compound; symmetry; case; functional; result; experiment
MgLiTeI; R3m; -; DD-RSH-CAM; calculated min. direct gap 4.322 eV; -
In4PAs3; P3m1; -; HISS; calculated min. direct gap 0.931 eV; -
alpha-GeSe; -; (001) in-plane biaxial strain of -1.5%; vdW-DF-cx; calculated min. direct gap 0.959 eV; unstrained GeSe (Pnma): smallest direct gap 1.15 eV (single crystal, room-temperature absorption)
ordered Ga0.75Al0.25P0.25As0.75; P3m1; +2% biaxial strain in (0001), no Poisson relaxation; r²SCAN+D4; calculated min. direct gap 1.059 eV; -
InAgS2; P3m1; -; SCAN; calculated min. direct gap 1.383 eV; InAgS2 (chalcopyrite, I-42d): band gap 1.9 eV
NiAs-type MgTe; P63/mmc; -; DSH; calculated min. direct gap 2.882 eV; MgTe (zincblende, F-43m): band gap 3.4 eV (direct, low temperature)
skippenite (Bi2Se2Te); -; [1-100], [11-20] shear strain component = +3.6%; DD-r²SCANH; calculated min. direct gap 1.133 eV; unstrained Bi2Se2Te (alloy, R-3m): band gap 0.25 eV (ARPES at 10-80 K)
LaBaH5; C2/c; -; DFT-HSE06; calculated min. direct gap 3.136 eV; -
ordered Sn0.5Si0.5O2; C2221; -; DFT-r2SCAN; calculated min. direct gap 3.719 eV; -
ordered In0.875Al0.125As; F-43m; -; GW (G0W0 from r²SCAN); calculated min. direct gap 0.586 eV; -
GaBr2I; P-1; at 6 GPa; r²SCAN+rVV10; calculated min. direct gap 2.807 eV; -
BiSbV2O8; P2; +3% biaxial strain in the (100) plane; HISS+SOC; calculated min. direct gap 3.893 eV; -
ordered AgGa0.5Al0.5S2; I-4; -; DD-r²SCANH; calculated min. direct gap 3.212 eV; -
InCuSr2O3S; P4/nmm; (001) in-plane biaxial strain of -0.8%; DFT-PBEsol; calculated min. direct gap 0.749 eV; unstrained InCuSr2O3S (P4/nmm): band gap 2.29 eV (powder, diffuse reflectance)
FrRb2TaO4; I-42m; +2% biaxial strain in the (001) plane; PBEsol+SOC; calculated min. direct gap 3.181 eV; -
HfSnS2Se2; Cm; -; HISS; calculated min. direct gap 1.484 eV; -
ScLuRb2S4; P2/m; -; DD-RSH-CAM+SOC; calculated min. direct gap 3.676 eV; -
Cs3RbN6Br2; P4; on the lattice of Cs3RbN6I2; DD-RSH-CAM; calculated min. direct gap 7.025 eV; -
zinc-blende InP; F-43m; +5.4% shear strain between [001] and [110]; DFT-HSE06; "calculated min. direct gap 1.147 eV; ΔE vs. the undeformed cell 10.99 meV/atom; shear stress τ 2.537 GPa"; unstrained InP (sphalerite, F-43m): band gap 1.35 eV (at Γ)
ordered Ga0.25Al0.75P0.5Sb0.5; R3m; -; B3PW91; calculated min. direct gap 0.918 eV; -
AlNaRbCsH6; F-43m; (001) in-plane biaxial strain of +0.5%; DFT-HSE06; calculated min. direct gap 3.595 eV; -
CsAuS; Cmcm; -; DFT (LDA); calculated min. direct gap 1.939 eV; -
TiMgBaSe4; P4/nbm; -; DFT-HSE06; calculated min. direct gap 3.090 eV; -
ZnBeGe2As4; I-4; [100], [001] shear strain component = +4.5%; DFT-PBEsol; calculated min. direct gap 0.556 eV; -